When the strontium monotelluride(11-20) surface (space group P63/mmc) (slab thickness = 11.5 Å) is calculated with sX-LDA, the electron affinity χ is 2.86 eV. Measurements on SrTe (Fm-3m) find an electron affinity of 2.4 eV (temperature dependence of conductivity and thermionic emission).

We ran GGA-PBEsol on the (100) surface of Cs2MoOCl5 (space group I4mm) (3.6 Å film) and found that its electron affinity χ is 4.35 eV.

When the Mg3ZnO4(1 0 0) surface (space group Imm2) (slab thickness = 3.5 Å) is calculated with HSE06 hybrid DFT, the electron affinity χ is 2.34 eV.

We ran HSE06 hybrid DFT on the (010) surface of InGa2P2Sb (space group Imm2) (8.2 Å film) and found that its electron affinity χ is 3.82 eV.

We ran HISS on the (100) surface of InTaO4 (space group Cmmm) (6.8 Å film) and found that its electron affinity χ is 5.37 eV.

When the discandium trisulfide(0 1 0) surface (space group C2/c) (slab thickness = 16.3 Å) is calculated with HSE06 hybrid DFT, the electron affinity χ is 4.06 eV.

When the Ba2GaSnAs(0 1 0) surface (space group P21/m) (slab thickness = 4.6 Å) is calculated with WC, the electron affinity χ is 2.11 eV.

When an atomically thin sheet of AlB2N3 (space group P63/mcm) (thickness of 2 layers) is calculated with DFT-LDA, the electron affinity χ is 2.25 eV.

When the Tl2ReCl2Br4(1 1 0) surface (space group C2/m) (slab thickness = 17.2 Å) is calculated with r2SCAN meta-GGA (remark: not the ground state), the electron affinity χ is 4.69 eV.

We ran GGA-PBEsol on an atomically thin sheet of stannous selenide (space group P21/m) (layer count 1) (remark: doubtful: the cells may differ in a second way, such as a distortion that only some of them made, so their differences needn't come from the stated change) and found that its electron affinity χ is 3.47 eV. Measurements on SnSe (orthorhombic (GeS-type, Pnma)) find an electron affinity of 4.03 eV ((100) face, photoemission plus optical absorption).

When the (100) surface of Pb4SnSe5 (space group C2/m) (18.6 Å film) is calculated with r2SCAN-L, the electron affinity χ is 3.74 eV.

When the (11-20) surface of HgZn2S3 (space group P3m1) (5.8 Å film) is calculated with HSE06 hybrid DFT, the electron affinity χ is 3.75 eV.